At the AM05 level, rhombohedral Ru$_{3}$HgC (R-3m) shows a calculated VBM–CBM gap of 0.0 eV.
According to PBE, monoclinic ordered In$_{0.125}$Ga$_{0.125}$Al$_{0.75}$P$_{0.75}$As$_{0.25}$ (Cm) (remark: doubtful) has an electron band mass of 0.34 m₀.
At the PBE level, orthorhombic In$_{2}$GaP$_{3}$ (Cmc2$_{1}$) shows a hole effective mass m$_{h}$* harmonically averaged over directions of 0.169 m₀, an isotropic shear modulus μ (Hill approximation) of 36.21 GPa, a Hill-averaged Young's modulus of 91.51 GPa, a maximum zone-centre vibrational frequency of the computational cell of 342.8 1/cm, a formation energy referenced to the P63mc phases of GaP and InP of 6.963 meV/atom and a ν (Hill average) of 0.264.
According to PBE, the monoclinic HfSnO$_{4}$(010) surface (P2$_{1}$/m) (6.9 Å slab) (remark: doubtful: it includes the strain energy of another functional's geometry) has a surface energy γ of 1.1 J/m^2.
At the PBEsol level, the tetragonal Ti$_{2}$Ni$_{2}$In(100) surface (P4$_{2}$/mnm) (6.8 Å slab) shows a work function Φ of 4.0 eV.
At the LDA level, a neutral bromine monovacancy (next to 3 Li) in rhombohedral LiSbBr$_{4}$ (R-3m) (supercell size: 24 atoms) (remark: doubtful: the moment doesn't fit the electron count, so bands are partly filled on this k-mesh) shows a total magnetic moment per cell of 0.554 μ_B and a maximum site-projected spin moment of 0.109 μ_B.
At the PBE level, orthorhombic ordered In$_{0.2}$Ga$_{0.4}$Al$_{0.4}$Sb (Imm2) shows an incompressibility of 46 GPa.
In the lab, Nb3Sn (Pm-3n) shows a volume of 18.64 Å³/atom (diffraction). At the AM05 level, A15 Nb$_{3}$Sn shows a volume of 18 Å^3/atom.
According to r2SCAN, a titanium-for-tantalum substitution (site 3 of 3) in triclinic TaNbO$_{5}$ (P1) (1 out of 6) has a cell parameter a of 7.024 Å, a lattice constant b of 7.113 Å, a c lattice constant of 7.237 Å, an average distance from the dopant site to its 5 nearest neighbors of 1.918 Å and a ΔV/V (per-atom volumes) of -0.510 %.
According to PBEsol, a sodium-for-calcium substitution in infinite-layer CaCuO$_{2}$ (1 out of 8) has a cell parameter a of 3.806 Å, a c lattice constant of 3.169 Å, an average distance from the dopant site to its 8 nearest neighbors of 2.551 Å and a ΔV/V (per-atom volumes) of -0.487 %.
At the PBE level, an iron-for-copper substitution (site 4 of 5) in hexagonal Cu$_{4}$Zn (P-6m2) (12.5% Fe substitution) (remark: doubtful) shows an electron spin polarization in an energy window around E$_{F}$ of -24.85 %.
In experiments on Zr (hcp, P63/mmc), the work function is 4.1 eV (298.15 K). According to MS2, the (001) surface of Zr (Fm-3m) (4.5 Å film) has a work function Φ of 4.0 eV.
In the lab, AlN (P63mc) shows an ionisation energy of 9.5 eV (air-exposed epitaxial film, unchanged after sputter and anneal, synchrotron ARUPS). According to SCAN, the rock-salt AlN(110) surface (8.6 Å slab) has an ionization potential of 4.7 eV.
At the vdW-DF-cx level, the (10-10) surface of HfZr2N3 (P-3m1) (5.5 Å film) (remark: doubtful: it includes the strain energy of another functional's geometry) shows a surface energy γ of 3.1 J/m^2.
At the PBE+D3(BJ) level, monoclinic ordered Hf$_{0.5}$Zr$_{0.5}$S$_{1.25}$Se$_{0.75}$ (Cm) shows a volume of 23 Å^3/atom.
At the optB88-vdW level, GeO4SnZn (Imma) shows a volume of 13 Å^3/atom.
At the PBEsol level, the α-Ge(111) surface (H-terminated 19.7 Å slab) shows an ionization potential of 4.3 eV.
At the r2SCAN level, a neutral As vacancy in CuPt-ordered Ga2PAs (R3m) (28-atom cell) (remark: doubtful) shows a total magnetic moment per cell of 0.432 μ_B and a maximum site-projected spin moment of 0.038 μ_B.
At the PBEsol level, the hexagonal CdIn$_{3}$(0001) surface (P6$_{3}$/mmc) (5.4 Å slab) shows a work function Φ of 4.0 eV.
Experimentally, Mg0.25Zn0.75S (alloy, P63mc) has a band gap of 3.95 eV (film, 300 K, optical transmission). At the PBEsol level, a neutral magnesium monovacancy in trigonal ordered Mg$_{0.25}$Zn$_{0.75}$S (P3m1) (supercell size: 32 atoms) (remark: doubtful: the moment doesn't fit the electron count, so bands are partly filled on this k-mesh) shows a calculated widest gap in the density of states around E$_{F}$ of 2.191 eV and a calculated E$_{LUMO}$ − E$_{HOMO}$ of 0.000 eV.
At the PBEsol level, an aluminum-for-silicon substitution (site 2 of 4) in monoclinic ordered Si$_{0.5}$Ge$_{0.5}$ (Cm) (1 out of 16) shows a cell parameter a of 13.06 Å, a lattice constant b of 3.938 Å, a c lattice constant of 6.822 Å, an average distance from the dopant site to its 4 nearest neighbors of 2.454 Å and a ΔV/V (per-atom volumes) of 0.750 %.
At the SevenNet-0 (machine-learned potential) level, the hexagonal ZrNiAl(10-10) surface (P-62m) (11.9 Å slab) shows a surface energy γ of 1.7 J/m^2.
According to PBEsol, orthorhombic ordered Sn$_{0.5}$Si$_{0.5}$O$_{2}$ (Pmn2$_{1}$) has a heat of formation of -2.1 eV/atom.
At the PBEsol level, neutral aluminum on the nickel site in cubic Ni$_{4}$Al$_{3}$Sn (Im-3m) (supercell size: 32 atoms) shows an electronic DOS in a window of about ±0.4 eV centered on the Fermi energy of 0.301 states/eV per atom.